[r2SCAN] MnFeCo2 in Fm-3m, #225: volume per atom = 11.5 Å^3/atom
[r2SCAN] YZnGe in P63/mmc, #194: volume per atom = 20.1 Å^3/atom
[r2SCAN] Na6TeO6 in P21/c, #14: volume per atom = 12.9 Å^3/atom
[r2SCAN+U] Na2LiMg(CO3)(PO4) in P21/m: volume per atom = 11.2 Å^3/atom
[r2SCAN+U] Zr15VO32 in P1, #1: volume per atom = 11.7 Å^3/atom
[r2SCAN+rVV10] CaHgSn in P63mc: volume per atom = 25.8 Å^3/atom
[r2SCAN+rVV10] ordered Ga0.5Al0.5Sb in P-4m2, #115: volume per atom = 28.8 Å^3/atom
[r2SCAN] RbNaO in P4/nmm, #129: volume per atom = 17.8 Å^3/atom
[r2SCAN] Sr2ZnMoO6 in I4/m: volume per atom = 12.4 Å^3/atom [experimental value: volume 12.46 Å³/atom (diffraction)]
[r2SCAN+rVV10] RbNa(OH)2 in I4/mcm, #140: volume per atom = 12.7 Å^3/atom
[r2SCAN] Sr2HgP2 in I4/mmm, #139: volume per atom = 31.1 Å^3/atom
[r2SCAN] ordered Ge0.125Si0.875 in R3m, #160: volume per atom = 20.4 Å^3/atom
[PBEsol] Ta6AlSb in Pm-3, #200: volume per atom = 17.6 Å^3/atom
[r2SCAN] LiInS2 in Pna21: volume per atom = 22.9 Å^3/atom [experimental value: volume 22.43 Å³/atom (diffraction)]
[r2SCAN+U] ZnMn11O16 in C222, #21: volume per atom = 11.2 Å^3/atom
[r2SCAN] CdZnTe2 in I-42d: volume per atom = 31.7 Å^3/atom
[r2SCAN] NaAlS2 in I-42d, #122: volume per atom = 22.5 Å^3/atom
[r2SCAN] ScTiP in P4/nmm, #129, spin-paired calculation: volume per atom = 16.6 Å^3/atom
[r2SCAN] BaSeO4 in Pnma: volume per atom = 15.8 Å^3/atom [experimental value: volume 15.63 Å³/atom (293 K, diffraction)]
[r2SCAN+rVV10] MgGaAlSe4 in I-4, #82: volume per atom = 25.1 Å^3/atom
[r2SCAN] LaPdCuSi2 in I-4m2, #119: volume per atom = 17.7 Å^3/atom
[vdW-DF-cx] NdCI in C2/m, #12: volume per atom = 26.3 Å^3/atom
[r2SCAN] Ti2Ge3 in Cmce, #64: volume per atom = 16.8 Å^3/atom
[r2SCAN+U] orthorhombic La2CoO4: volume per atom = 13.9 Å^3/atom [experimental value: volume 13.50 Å³/atom (diffraction)]